Calculated properties

Task: estimate the r²SCAN result for L12 PdCu3 (Pm-3m) (+1% biaxial strain in the (111) plane) (remark: without LO-TO splitting).
Answer: ω_max(Γ) 241 1/cm

Task: estimate the CHGNet 0.3.0+D3(BJ) (machine-learned potential) result for half-Heusler ScAuSn (F-43m) (-1.5% uniaxial strain along [001]) (remark: without LO-TO splitting).
Answer: ω_max(Γ) 133 1/cm

Q: What does GGA-PBE give for Zn3S2Se (P3m1) (+1.2% biaxial strain in the (11-20) plane) (remark: without LO-TO splitting)?
A: The ω_max(Γ) is 309 1/cm.

Task: estimate the GFN1-xTB (tight binding) result for CoNi3GeSi3 (Pm) (remark: doubtful: it relaxed to a cell whose proportions differ from the given one's by over 8%; without LO-TO splitting).
Answer: ω_max(Γ) 343 1/cm

Q: What does GGA-PBEsol give for Ge3Sn (P-3m1) (-1.6% biaxial strain in the (0001) plane) (remark: without LO-TO splitting)?
A: The ω_max(Γ) is 279 1/cm.

Task: estimate the PET-OMat-S (machine-learned potential) result for sulvanite-type Cu3TaS4 (P-43m) (remark: without LO-TO splitting).
Answer: ω_max(Γ) 412 1/cm
Experimentally, Cu3TaS4 (P-43m) has a highest zone-centre phonon of 413 cm⁻¹ (nanostructure, Raman).

Task: estimate the LDA result for InAlSb2 (P-4m2) (at 2 GPa) (remark: without LO-TO splitting).
Answer: ω_max(Γ) 325 1/cm

Task: estimate the GGA-PBEsol result for SiGeO4 (Cmmm) (-1.5% biaxial strain in the (001) plane) (remark: without LO-TO splitting).
Answer: ω_max(Γ) 903 1/cm

Task: estimate the GGA-PBEsol result for orthorhombic zinc silicon nitride (Pna21) (remark: without LO-TO splitting).
Answer: ω_max(Γ) 923 1/cm

Q: What does SevenNet-l3i5 (machine-learned potential) give for ScGaO3 (C2/m) (remark: without LO-TO splitting)?
A: The ω_max(Γ) is 683 1/cm.

Task: estimate the r²SCAN result for YAu2 (I4/mmm) (on the lattice of ScAu2) (remark: without LO-TO splitting).
Answer: ω_max(Γ) 213 1/cm

Q: What does LDA give for Ca2ZrSnO6 (P4/mmm) (remark: without LO-TO splitting)?
A: The ω_max(Γ) is 873 1/cm.

Q: What does GGA-PBE give for MgZnO2 (P3m1) (-1.6% uniaxial strain along [11-20]) (remark: without LO-TO splitting)?
A: The ω_max(Γ) is 521 1/cm.

Q: What does PET-OMat-S (machine-learned potential) give for Mn6GaAgN2 (Fm-3m) (remark: without LO-TO splitting)?
A: The ω_max(Γ) is 544 1/cm.

Task: estimate the PET-OMat-S (machine-learned potential) result for MoAl (Cmmm) (+4.5% uniaxial strain along [100], other dimensions held) (remark: without LO-TO splitting).
Answer: ω_max(Γ) 323 1/cm

Q: What does r²SCAN give for hexagonal close-packed elemental lithium (remark: without LO-TO splitting)?
A: The ω_max(Γ) is 323 1/cm.

Task: estimate the GGA-PBEsol result for BaHg2P2 (P-3m1) (remark: without LO-TO splitting).
Answer: ω_max(Γ) 225 1/cm

Task: estimate the PET-MAD-S 1.6 (machine-learned potential) result for Ga4Al3Sb3As4 (R3m) (remark: without LO-TO splitting).
Answer: ω_max(Γ) 366 1/cm

Q: What does GGA-PBE give for Ge2ZrHfO6 (P4/mmm) (remark: without LO-TO splitting)?
A: The ω_max(Γ) is 838 1/cm.

Q: What does LDA give for GePb2 (I-4m2) (remark: without LO-TO splitting)?
A: The ω_max(Γ) is 189 1/cm.

Q: What does PET-MAD-S 1.6 (machine-learned potential) give for hafnium(IV) selenide (HfSe2) (P21/c) (remark: without LO-TO splitting)?
A: The ω_max(Γ) is 250 1/cm.

Q: What does LDA give for Al3P2As (Imm2) (+2.4% biaxial strain in the (001) plane, other dimensions held) (remark: without LO-TO splitting)?
A: The ω_max(Γ) is 410 1/cm.

Q: What does GFN1-xTB (tight binding) give for Ge (Cmcm) (remark: without LO-TO splitting)?
A: The ω_max(Γ) is 239 1/cm.
In the lab, Ge (diamond, Fd-3m) shows a highest zone-centre phonon of 300.7 cm⁻¹ (single crystal, 298 K, Raman scattering).

Q: What does r²SCAN give for WRu (P4/mmm) (remark: without LO-TO splitting)?
A: The ω_max(Γ) is 210 1/cm.

Q: What does GGA-PBEsol give for MgGeN2 (R3m) (+0.75% biaxial strain in the (0001) plane) (remark: without LO-TO splitting)?
A: The ω_max(Γ) is 812 1/cm.

Task: estimate the PET-MAD-S 1.6 (machine-learned potential) result for Mg10TlGa (C2) (remark: without LO-TO splitting).
Answer: ω_max(Γ) 271 1/cm

Task: estimate the MACE-MPA-0 (machine-learned potential) result for Mn4Bi3As (P-6m2) (remark: without LO-TO splitting).
Answer: ω_max(Γ) 215 1/cm

Q: What does GGA-PBEsol give for kotulskite (palladium monotelluride) (remark: without LO-TO splitting)?
A: The ω_max(Γ) is 186 1/cm.

Task: estimate the PET-OMAD-S (machine-learned potential) result for Ta2Nb3P5 (R-3m) (remark: without LO-TO splitting).
Answer: ω_max(Γ) 414 1/cm

Task: estimate the PET-OMat-S (machine-learned potential) result for CdHgS2 (P3m1) (remark: without LO-TO splitting).
Answer: ω_max(Γ) 274 1/cm

Task: estimate the PET-OMat-S (machine-learned potential) result for HfMoO5 (C2/m) (-0.8% uniaxial strain along [100]) (remark: without LO-TO splitting).
Answer: ω_max(Γ) 910 1/cm

Task: estimate the PET-OMAD-S (machine-learned potential) result for LiGa2As2 (Cmmm) (remark: without LO-TO splitting).
Answer: ω_max(Γ) 382 1/cm